{"formula": "ZnSiSb2", "sg": "P3m1", "xc": "DFT-PBE", "density of states within about 0.4 eV of the Fermi level [states/eV per atom]": 0.297}
{"formula": "Fe2Co3Ni3", "sg": "Pmmm", "case": "manganese incorporated on the nickel sublattice (site 3 of 3), 16.7% Mn", "xc": "WC", "density of states within about 0.4 eV of the Fermi level [states/eV per atom]": 1.022, "spin polarisation near the Fermi level [%]": -36.27, "net spin moment of the cell [μB]": 26.08, "largest spin moment on one atom [μB]": 2.871}
{"formula": "ZrWN2", "sg": "P-6m2", "case": "(11-20) surface, 7.3 Å film", "xc": "DFT-PBEsol", "mean distance to the nearest neighbour [Å]": 2.080, "distance between the film's outermost nuclei [Å]": 6.100, "shortest distance between two atoms [Å]": 2.015}
{"formula": "ThRhGa", "sg": "P31m", "case": "neutral Th-on-Rh antisite (next to 6 Ga and 3 Th), 27-atom cell", "xc": "DFT-r2SCAN", "density of states within about 0.4 eV of the Fermi level [states/eV per atom]": 0.597}
{"formula": "WMo3S6Se2", "sg": "P3m1", "case": "neutral sulfur-on-selenium antisite (next to 3 Mo), 36-atom cell, from the pure elements", "xc": "PET-OMat-S (machine-learned potential)", "remark": "doubtful: it includes the strain energy of another functional's geometry", "formation energy [eV]": -0.46}
{"formula": "spinel cadmium indium oxide", "sg": "Fd-3m", "xc": "MACE-MPA-0 (machine-learned potential)", "shear modulus (Hill average) [GPa]": 43.63, "Young's modulus (Hill average) [GPa]": 117.3, "elastic constant C11 [GPa]": 162.1, "elastic constant C12 [GPa]": 107.0, "elastic constant C44 [GPa]": 59.42, "Poisson's ratio (Hill average)": 0.344}
{"formula": "BiSbTe3", "case": "cadmium incorporated on the antimony sublattice in a sheet, 1 in 4", "xc": "DFT-PBEsol", "remark": "doubtful", "substitution energy [eV]": 0.33}
{"formula": "HfTi3O8", "sg": "Cmmm", "case": "neutral oxygen-site vacancy (site 1 of 3), 24-atom cell, from the pure elements", "xc": "DFT-PBEsol", "formation energy [eV]": 5.19}
{"formula": "Al2SeS", "sg": "R3m", "case": "sheet, 3 layers", "xc": "PBE+D3(BJ)", "remark": "doubtful", "electron affinity [eV]": 4.06}
{"formula": "Ti2SiGe", "sg": "Pmmm", "xc": "DFT-PBE", "lattice constant a [Å]": 3.667, "lattice constant b [Å]": 3.795, "lattice constant c [Å]": 4.440}
{"formula": "BiTiO3", "sg": "R-3c", "xc": "DFT-PBEsol", "formation energy [eV/atom]": -2.10}
{"formula": "θ-CuGa2", "sg": "P4/mmm", "case": "(001) slab, 17.3 Å film", "xc": "DFT-PBEsol", "mean distance to the nearest neighbour [Å]": 2.560, "distance between the film's outermost nuclei [Å]": 15.09, "shortest distance between two atoms [Å]": 2.504}
{"formula": "hexagonal trilithium phosphide", "case": "(11-20) slab, 10.6 Å film", "xc": "DFT-r2SCAN", "calculated band gap [eV]": 1.30}
{"formula": "Zn2SSe", "sg": "P3m1", "case": "(11-20) slab, 5.9 Å film", "xc": "DFT-PBE", "ionization energy [eV]": 6.07}
{"formula": "In2SeS", "sg": "R3m", "case": "sheet, 1 layer", "xc": "DFT (LDA)", "remark": "doubtful", "ionization energy [eV]": 6.50}
{"formula": "InGaSe2", "sg": "R3m", "case": "sheet, 2 layers", "xc": "PBE+D3(BJ)", "remark": "doubtful", "ionization energy [eV]": 5.75}
{"formula": "PbAs2O6", "sg": "P-31m", "case": "titanium incorporated on the arsenic sublattice, 1 in 6", "xc": "DFT-PBEsol", "substitution energy [eV]": -3.92}
{"formula": "monoclinic ZrO2", "sg": "P21/c", "case": "(001) surface, 10.6 Å film", "xc": "DFT-PBE", "ionization energy [eV]": 7.12}
{"formula": "Pt2SSe3", "case": "sheet", "xc": "HSE03", "remark": "doubtful", "electron affinity [eV]": 4.43}
{"formula": "Ge2TeSe", "case": "sheet", "xc": "revPBE", "remark": "doubtful: it includes the strain energy of another functional's geometry", "formation energy [eV/atom]": -0.13}
{"formula": "4H-ZnS", "sg": "P63mc", "case": "(11-20) surface, 9.6 Å film", "xc": "DFT-PBE", "ionization energy [eV]": 6.15, "measured": "ZnS (phase not stated): ionisation energy 7.5 eV"}
{"formula": "Mg2ScTa", "sg": "Pmm2", "case": "niobium incorporated on the tantalum sublattice, 12.5% Nb", "xc": "DFT-PBEsol", "density of states within about 0.4 eV of the Fermi level [states/eV per atom]": 0.948}
{"formula": "BaSrTi2O6", "sg": "R3m", "case": "neutral Ti vacancy (site 1 of 2), 30-atom cell", "xc": "DFT-PBE", "mean outward shift of the defect site's first shell of neighbours [Å]": 0.315, "largest shift of a host atom [Å]": 0.385}
{"formula": "Sr2TiTaO6", "sg": "P4/mmm", "case": "neutral oxygen-site vacancy (next to 1 Ta and 1 Ti), 30-atom cell", "xc": "DFT-PBE", "density of states within about 0.4 eV of the Fermi level [states/eV per atom]": 0.286}
{"formula": "NiCu2", "sg": "Immm", "xc": "DFT-PBEsol", "volume [Å³/atom]": 10.9}
{"formula": "RbNaH2O2", "sg": "Pm", "case": "neutral O vacancy (5-fold site), under +1% of biaxial strain in the (001) plane (on the ordered crystal's own axes), 36-atom cell, from the pure elements", "xc": "DFT-r2SCAN", "remark": "doubtful: it includes the strain energy of another functional's geometry", "formation energy [eV]": 3.70}
{"formula": "ZrTiSi4", "sg": "Amm2", "case": "(010) surface, 5.4 Å film", "xc": "DFT-PBE", "remark": "doubtful: it includes the strain energy of another functional's geometry", "surface energy [J/m2]": 1.99}
{"formula": "PdPtSn8", "sg": "C222", "case": "(100) slab, 9.6 Å film", "xc": "DFT-PBE", "work function [eV]": 4.10}
{"formula": "rhombohedral boron nitride", "case": "sheet, 3 layers", "xc": "DFT-r2SCAN", "calculated smallest direct gap [eV]": 5.054, "measured": "BN (hexagonal layered, P63/mmc): smallest direct gap 6.36 eV (film, 300 K, photocurrent excitation spectroscopy)"}
{"formula": "antimony(III) selenide", "sg": "Pnma", "xc": "MACE-MPA-0+D3(BJ) (machine-learned potential)", "volume [Å³/atom]": 27.4, "measured": "volume 27.09 Å³/atom (diffraction)"}
{"formula": "WMoSe4", "case": "sheet", "xc": "DFT-PBEsol", "electron affinity [eV]": 3.71}
{"formula": "palladium disulfide", "sg": "Pbca", "case": "neutral palladium interstitial, 24-atom cell, S-rich", "xc": "PET-MAD-S 1.6 (machine-learned potential)", "remark": "doubtful: it relaxed to a cell whose proportions differ from the given one's by over 8%", "formation energy [eV]": 2.00}